Simulation summary

TaNbP$_{2}$ (P3m1) was studied in DFT-LDA, where its ΔE$_{f}$ equals -0.15 eV atom⁻¹.
Within DFT (r2SCAN), Ni$_{2}$CuSn (P$\bar{6}$m2) (remark: doubtful: it includes the strain energy of another functional's geometry) is found to have a ΔE$_{f}$ of 0.17 eV atom⁻¹.
Within DFT-LDA, La$_{2}$Ag$_{4}$ZnAl (R$\bar{3}$m) is found to have a ΔE$_{f}$ of -0.21 eV atom⁻¹.
Within PET-MAD-S 1.6 (machine-learned potential), La$_{3}$Pt$_{3}$As$_{4}$ (I$\bar{4}$3d) is found to have a ΔE$_{f}$ of -1.25 eV atom⁻¹.
Au10CdSn (C2) was studied in rev-vdW-DF2 (remark: doubtful: it includes the strain energy of another functional's geometry), where its ΔE$_{f}$ equals -0.06 eV atom⁻¹.
MnTe (P6$_{3}$/mmc) was studied in DFT (PBEsol), where its ΔE$_{f}$ equals -0.03 eV atom⁻¹. Experimentally, it has a formation enthalpy of -109 kJ/mol (at 298 K, from electromotive forces at 300–450 K).
MnVO$_{2}$S$_{2}$ (Pm) was studied in DFT (r2SCAN) (remark: doubtful: it includes the strain energy of another functional's geometry), where its ΔE$_{f}$ equals -1.42 eV atom⁻¹.
Within DFT (PBE), Mg$_{6}$S$_{3}$Se$_{2}$Te (Cm) (remark: doubtful: it includes the strain energy of another functional's geometry) is found to have a ΔE$_{f}$ of -1.26 eV atom⁻¹.